{"formula": "Pb3Sn2Se5", "case": "(010) slab, about 9 Å thick ({100} on the underlying cubic axes)", "xc": "HSE", "calculated band gap [eV]": 0.90}
{"formula": "GeSiC", "sg": "I41md", "case": "(1 1 0)-oriented surface, 14.2 Å film", "xc": "r2SCAN+SOC", "ionization energy [eV]": 5.21}
{"formula": "Ta8Ni", "sg": "I4/mmm", "case": "(1 1 0)-oriented surface, 20.2 Å film", "xc": "EAM (force field)", "surface energy [J/m²]": 2.03}
{"formula": "MoTe2", "sg": "P-6m2", "xc": "r2SCAN+rVV10", "volume [Å³ per atom]": 28.3, "experimental value": "MoTe2 (P63/mmc): volume 24.96 Å³/atom (diffraction)"}
{"formula": "CuAu-ordered Ga2AsSb", "xc": "r²SCAN", "volume [Å³ per atom]": 25.7}
{"formula": "La2Fe2CSi2", "sg": "C2/m", "xc": "HSE", "formation energy [eV per atom]": -0.24}
{"formula": "Cu3Au-type VPt3", "case": "Hf_V defect, 1 in 8", "xc": "GGA-PBEsol", "density of states within about 0.4 eV of the Fermi level [states/eV per atom]": 0.969, "spin polarisation near the Fermi level [%]": 64.53, "net spin moment of the cell [μB]": 8.653, "largest spin moment on one atom [μB]": 1.487}
{"formula": "Nb4InC2Bi", "sg": "P-6m2", "case": "(11-20)-oriented surface, 8.1 Å film", "xc": "DFT-LDA", "work function [eV]": 3.90}
{"formula": "Gd2S3-type Sc2O3", "case": "(1 0 0)-oriented surface, 8.4 Å film", "xc": "GGA-PBEsol", "ionization energy [eV]": 6.51}
{"formula": "La2Hf2O5Se2", "sg": "I4/mmm", "xc": "HSE", "formation energy [eV per atom]": -3.25}
{"formula": "SnSi15", "sg": "P3m1", "case": "Vac_Si^{0} defect (site 8 of 15), 64-atom cell", "xc": "GGA-PBEsol", "density of states within about 0.4 eV of the Fermi level [states/eV per atom]": 0.121}
{"formula": "Ca2Mn2P2N", "sg": "C2/m", "case": "(0 1 0)-oriented surface, 5.5 Å film", "xc": "GGA-PBEsol", "mean distance to the nearest neighbour [Å]": 2.080, "distance between the film's outermost nuclei [Å]": 3.773, "shortest distance between two atoms [Å]": 1.716}